YbTe (Fm-3m) / r2SCAN / formation energy -1.82 eV per atom
BaCuB2O5 (C2) / revPBE / spin moment of Cu 0.60 μB
AgAsSe₂ (R3̄m, rhombohedral), on the r2SCAN structure / HSE06 / calculated least direct gap 1.23 eV [experiment: AgAsSe2 (rocksalt (B1), Fm-3m): band gap 0.9 eV]
LiBa₄Ga₅Se₁₂ (P4̄2₁c, tetragonal) / vdW-DF3-opt2 / volume 27.6 Å³ per atom [experiment: volume 27.35 Å³/atom (93 K, diffraction)]
CsTi₃Bi₅ (P6/mmm, hexagonal) / revPBE+D3, Reuss's bound, as under hydrostatic pressure / bulk modulus 30 GPa
cubic In₂O₃ / revTPSS / volume 13.3 Å³ per atom [experiment: volume 12.94 Å³/atom (diffraction)]
Na₂Ga₂GeS₆ (Fdd2, orthorhombic) / LDA / volume 22.2 Å³ per atom [experiment: volume 23.31 Å³/atom (293 K, diffraction)]
NaI (Fm3̄m, cubic) / r²SCAN+rVV10 / electronic permittivity 3.20 [experiment: electronic permittivity 2.93]
SbSBr (Pnma, orthorhombic) / PBE0 / formation energy -0.47 eV per atom
RbFeMo₂O₈ (P3̄m1, trigonal) / revPBE+D3 (remark: D3 may have made this false; the highest polar mode's) / TO phonon at Γ 927 cm⁻¹
GdAs (Fm3̄m, cubic) / AM05 / spin moment of Gd 6.93 μB
K4Nb2S11 (Pca21) / HSE06 / calculated band gap 2.33 eV
alpha-MnAs (P6₃/mmc, hexagonal) / PBE / spin moment of Mn 2.89 μB / spin moment of As 0.11 μB [experiment: ordered moment 3.4 μB (NiAs type, for Mn), ordered moment 0.23 μB (NiAs type, for As, magnitude only, polarized neutron diffraction)]
spinel ZnGa₂O₄ (Fd3̄m, cubic) / HSEsol (remark: without LO-TO splitting) / highest zone-center phonon frequency 732 cm⁻¹ [experiment: highest zone-centre phonon 714 cm⁻¹ (Raman)]
K₃SmAs₂S₈ (C2/c, monoclinic) / PBE0 (remark: 4f levels left out) / calculated least direct gap 3.80 eV [experiment: band gap 2.2 eV (UV/vis/NIR spectroscopy)]
α-Ta₂C / B3LYP / volume 14.1 Å³ per atom [experiment: volume 13.77 Å³/atom (293 K, diffraction)]
Re₃B (Cmcm, orthorhombic) / r²SCAN+rVV10 (remark: from a calculation that gave no moduli) / elastic constant C11 632 GPa / elastic constant C12 285 GPa / elastic constant C13 283 GPa / elastic constant C33 612 GPa / elastic constant C44 -17.2 GPa / elastic constant C66 247 GPa
Cr (Im-3m) / PBE / spin moment of Cr 1.02 μB [experiment: ordered moment 0.6 μB (bcc, for Cr, maximum of spin density wave)]
neodymium orthoferrite (NdFeO₃) / rVV10 / lattice constant a 5.716 Å / lattice constant b 7.821 Å / lattice constant c 5.486 Å [experiment: a = 5.579 Å (polycrystal, 295 K, powder XRD, on the paper's own axes)]
δ′-LiAl₃ (Pm3̄m, cubic) / rev-vdW-DF2 / volume 16.2 Å³ per atom
rocksalt LiCl (Fm3̄m, cubic) / SCAN / formation energy -2.10 eV per atom [experiment: formation enthalpy -97.7 kcal/mol (single crystal, 298 K)]
L21 Co₂MnSi / HSEsol / volume 10.7 Å³ per atom [experiment: volume 11.09 Å³/atom (diffraction)]
hexagonal TiB₂ / PBEsol, at 300 K with vibrations, on the crystal relaxed again in that / volume 8.5 Å³ per atom [experiment: volume 8.55 Å³/atom (diffraction)]
antifluorite K₂Te / BLYP / formation energy -1.17 eV per atom
rhombohedral CsGeBr₃ / revPBE+D3 / volume 35.8 Å³ per atom
CsGdZnTe₃ (Cmcm, orthorhombic) / AM05 / volume 36.7 Å³ per atom [experiment: volume 35.98 Å³/atom (153 K, diffraction)]
Cs₂AgVS₄ (Fddd, orthorhombic) / optB88-vdW / volume 30.5 Å³ per atom [experiment: volume 30.87 Å³/atom (diffraction)]
La3Te4 (I-43d) / PBE+D3 / formation energy -1.64 eV per atom
antifluorite Mg₂Ge / LAK / formation energy -0.23 eV per atom [experiment: formation enthalpy -103 kJ/mol (least negative of the published measurements)]
MgZn2-type HfMn₂ / r2SCAN (remark: in its own antiferromagnetic order) / net magnetic moment 0.00 μB per atom
Zn₃As₂ (P4₂/nmc, tetragonal) / PET-OMat (a learned potential that was trained on PBE), at its own relaxed structure and not DFT's / formation energy -0.14 eV per atom [experiment: formation enthalpy -136 kJ/mol, or -0.282 eV/atom]
B₄C (Cm, monoclinic), on the r2SCAN structure / TASK / calculated least direct gap 3.81 eV [experiment: B4C (rhombohedral, R-3m): band gap 2.1 eV (298 K, listed as direct)]